Computed values

HSE06 predicts that the (001) facet of monoclinic Gd2SCl4 in C2/c, #15 (t_film = 10.3 Å) has a net moment of 2.00 μB per atom. r²SCAN predicts that neutral Va_Si in trigonal Fe6BSi2 in P31m, #157 (27-site supercell, all Δμ = 0 relative to the elemental phases) has a defect formation energy of 2.06 eV. LDA predicts that orthorhombic Si7C5Ge2 in Imm2, #44 has a density of states within about 0.4 eV of the Fermi level of 0.115 states/eV per atom. HSE06 predicts that the (100) surface of RhNi in I41/amd (7.2 Å film) has a theoretical band gap of 0.00 eV. vdW-DF gives N_C in triclinic H3Sn2PCO3Cl2 in P-1, #2 (1 of 4 replaced) (remark: doubtful: it includes the strain energy of another functional's geometry) a substitution energy of 1.04 eV. mBEEF gives a neutral S vacancy (site 1 of 6) in HfSnPtS6 in P3m1 (36-atom cell, from the pure elements) (remark: doubtful: it includes the strain energy of another functional's geometry) a defect formation energy of 2.12 eV. TM gives orthorhombic Au8Ag3In2 in Cmmm, #65 (remark: doubtful: it includes the strain energy of another functional's geometry) an energy of formation of 0.02 eV per atom. r²SCAN predicts that Re substituting for Ag in PtAg3 in Pm-3m (1 in 24) has a mean distance from the doped site to its 12 nearest neighbours of 2.816 Å and a change in volume per atom of -0.252 %. r²SCAN predicts that neutral Va_Rb in tetragonal Rb2VF4 in I4/mmm, #139 (28-atom host supercell) has a mean outward shift of the defect site's first shell of neighbours of 0.097 Å and a largest shift of a host atom of 0.165 Å. PET-OMat-S (machine-learned potential) predicts that a neutral Zn vacancy in ZrZnGa2 in P4/mmm (32-atom cell, from the pure elements) has a defect formation energy of 0.77 eV. r²SCAN predicts that Pd_Ni in tetragonal Ti2NiAu in P4mm, #99 (1 of 8 replaced) has a density of states within about 0.4 eV of the Fermi level of 0.813 states/eV per atom. PBEsol predicts that Pb_Si (site 3 of 3) in orthorhombic Sr2Pd3ZnSi4 in C222, #21 (1 of 12 replaced) has a density of states within about 0.4 eV of the Fermi level of 0.400 states/eV per atom. r²SCAN predicts that trigonal InB3N4 in P3m1, #156 (remark: doubtful: the gap is so narrow that the bands may be crossed or inverted) has a theoretical band gap of 0.14 eV. r²SCAN predicts that Si_N in monoclinic In5N2As3 in Cm, #8 (1 of 6 replaced) has a substitution energy of 0.77 eV. PBEsol gives orthorhombic Ca3Hf2TiIr3Ga3 in Imm2, #44 a shear modulus (Hill average) of 55.59 GPa, a Young's modulus (Hill average) of 146.3 GPa, a highest zone-centre vibration of the computed cell of 299.2 cm⁻¹, an energy of mixing from CaTiIrGa and CaHfIrGa in the F-43m structure of -1.985 meV/atom, a Poisson's ratio (Hill average) of 0.316 and a longitudinal speed of sound in a polycrystal of 4.397 km/s. r2SCAN+D4 gives the (100) surface of α-TeO2 in P41212 (12.1 Å film) a theoretical smallest direct gap of 3.392 eV. In the lab, bulk TeO2 (alpha-TeO2 (paratellurite), P41212) shows a smallest direct gap of 3.79 eV (powder, diffuse reflectance spectroscopy).